Task: estimate the PBEsol result for a sheet of Sn2ZrPtS4Se4 (+3% uniaxial strain in its plane, at right angles to a shortest lattice vector).
Answer: ionization potential 5.82 eV

Q: What does PBE give for TiTaCo<sub>2</sub> in P4/mmm?
A: The c<sub>13</sub> is 154.6 GPa, the c<sub>33</sub> is 308.4 GPa, the c<sub>44</sub> is 76.88 GPa, the Drude ħω_p (rms average over x, y and z) is 4.507 eV, the bare in-plane plasma frequency ω<sub>p</sub>,ab is 4.979 eV and the ħω_p,c is 3.371 eV.

Q: What does AM05 give for Cd<sub>2</sub>Zn<sub>2</sub>Se<sub>2</sub>TeS in P3?
A: The hole effective mass m<sub>h</sub>* harmonically averaged over directions is 0.258 m₀.

Task: estimate the PBE result for RuCoPdNi in Pmmm (+3% (001) biaxial strain).
Answer: density of electronic states g(E) within roughly 0.2 eV on either side of the Fermi level 1.339 states/eV per atom, spin polarization P close to the Fermi level -29.07 %, highest spin moment of any atom 1.883 Bohr magnetons, strain energy 18.62 meV/atom and mean biaxial stress (tension positive) 7.297 GPa

Q: What does PBEsol give for InGa<sub>4</sub>P<sub>5</sub> in R3m (pressurized to 0.5 GPa)?
A: The lattice parameter a is 3.897 angstrom, the lattice constant c is 47.92 angstrom, the ρ<sub>calc</sub> is 4.336 g/cm3, the average nearest-neighbor distance ⟨d<sub>NN</sub>⟩ is 2.363 angstrom, the minimum first-shell coordination distance d<sub>min</sub> of P is 2.338 angstrom and the longest P–X distance (X = first-shell neighbor) is 2.531 angstrom.

Q: What does PBEsol give for CrMn3Ge4 in R3 (-3.6% uniaxial strain along [0001])?
A: The density of electronic states g(E) within roughly 0.2 eV on either side of the Fermi level is 0.711 states/eV per atom, the spin polarization P close to the Fermi level is 10.59 % and the highest spin moment of any atom is 1.961 Bohr magnetons.

Q: What does LDA give for Ba<sub>2</sub>ScTaO<sub>6</sub> in Fm-3m?
A: The ρ<sub>calc</sub> is 7.363 g/cm3, the average nearest-neighbor distance ⟨d<sub>NN</sub>⟩ is 2.172 angstrom, the lattice parameter a is 8.134 angstrom and the avg. NN distance at the Sc site (6 neighbors) is 2.083 angstrom.
Experimentally, it has a = 8.226 Å (powder, synchrotron X-ray diffraction).

Q: What does MACE-MPA-0 (machine-learned potential) give for Y2Ga3N5 in I4/mmm?
A: The volume is 12.4 Å³/atom.

Task: estimate the PBE result for Sc<sub>2</sub>InGaO<sub>6</sub> in Cm (uniaxial strain ∥ [010]: +1.5%).
Answer: lattice parameter a 11.47 angstrom, b 3.265 angstrom, lattice constant c 7.106 angstrom, ρ<sub>calc</sub> 4.829 g/cm3, average nearest-neighbor distance ⟨d<sub>NN</sub>⟩ 1.991 angstrom and minimum first-shell coordination distance d<sub>min</sub> of In 2.045 angstrom

Q: What does PBEsol give for TiSiC<sub>2</sub> in P3m1 (+0.75% (0001) biaxial strain) (remark: doubtful)?
A: The relative permittivity ε<sub>r</sub> (electronic contribution, averaged over directions) is 13.77.

Task: estimate the CHGNet 0.3.0 (machine-learned potential) result for calcium pyrotantalate in Fd-3m (-0.75% (111) biaxial strain).
Answer: strain energy 1.318 meV/atom and mean biaxial stress (tension positive) -2.134 GPa

Task: estimate the PET-OMat-S (machine-learned potential) result for YZn<sub>2</sub>Si<sub>2</sub> in P-3m1.
Answer: c<sub>11</sub> 137.0 GPa, c<sub>12</sub> 40.85 GPa, c<sub>13</sub> 54.35 GPa, c<sub>33</sub> 113.3 GPa and c<sub>44</sub> -13.57 GPa

Q: What does HSE06@PBE give for rubidium hexafluorostannate(IV) in P-3m1 (keeping the Cs<sub>2</sub>SnF<sub>6</sub> lattice)?
A: The theoretical electronic band gap is 7.56 eV.

Task: estimate the HSE06@PBE result for Al2PAs in R3m (-0.75% biaxial strain in the (0001) plane).
Answer: theoretical direct band gap 2.978 eV

Q: What does HSE06@PBE give for SnGe<sub>2</sub>O<sub>6</sub> in C222 (keeping the SnSi<sub>2</sub>O<sub>6</sub> lattice)?
A: The theoretical direct band gap is 4.597 eV.

Task: estimate the PBEsol result for LiIrIn<sub>2</sub> in Fm-3m.
Answer: density of electronic states g(E) within roughly 0.2 eV on either side of the Fermi level 0.361 states/eV per atom, average v<sub>F</sub> 8.999 10⁵ m/s, Drude ħω_p (rms average over x, y and z) 6.966 eV and ρ × λ (directional average) 9.584 10⁻¹⁶ Ω m²

Q: What does r2SCAN give for InGaAl2N4 in P-42m?
A: The volume is 11.8 Å³/atom.

Task: estimate the r2SCAN result for ZrGeO4 in Cmmm.
Answer: lowest Γ-point phonon frequency excluding acoustic modes (imaginary reported as negative) 129.7 cm⁻¹

Q: What does PBEsol give for CoNi<sub>3</sub>Si<sub>4</sub> in R3 (-2% (0001) biaxial strain)?
A: The density of electronic states g(E) within roughly 0.2 eV on either side of the Fermi level is 0.298 states/eV per atom.

Q: What does PBEsol+D3(BJ) give for a 2D sheet of SnZnO<sub>2</sub> (remark: doubtful)?
A: The EA is 5.34 eV.

Q: What does MACE-MPA-0 (machine-learned potential) give for WRu in P-6m2 (remark: without LO-TO splitting)?
A: The maximum zone-center phonon frequency (no LO-TO splitting) is 103 cm⁻¹.

Q: What does vdW-DF-cx give for CuPbO<sub>2</sub> in P4mm (remark: doubtful: it relaxed to a cell whose proportions differ from the given one's by over 8%)?
A: The density of electronic states g(E) within roughly 0.2 eV on either side of the Fermi level is 0.397 states/eV per atom, the average v<sub>F</sub> is 4.177 10⁵ m/s, the shear modulus (VRH average) is 56.10 GPa, the Young's modulus (Voigt–Reuss–Hill average) is 146.6 GPa and the isotropic Poisson ratio (VRH) is 0.307.

Q: What does PBEsol give for Nd<sub>2</sub>V<sub>2</sub>O<sub>7</sub> in Fd-3m (+3% (001) biaxial strain)?
A: The ρ<sub>calc</sub> is 6.259 g/cm3, the average nearest-neighbor distance ⟨d<sub>NN</sub>⟩ is 2.022 angstrom, the minimum first-shell coordination distance d<sub>min</sub> of Nd is 2.213 angstrom, the longest Nd–X distance (X = first-shell neighbor) is 2.213 angstrom and the lattice strain perpendicular to the (001) planes is -2.571 %.

Task: estimate the PBE+U result for NiInF5 in Cmcm.
Answer: net magnetization 0.00 μ_B/atom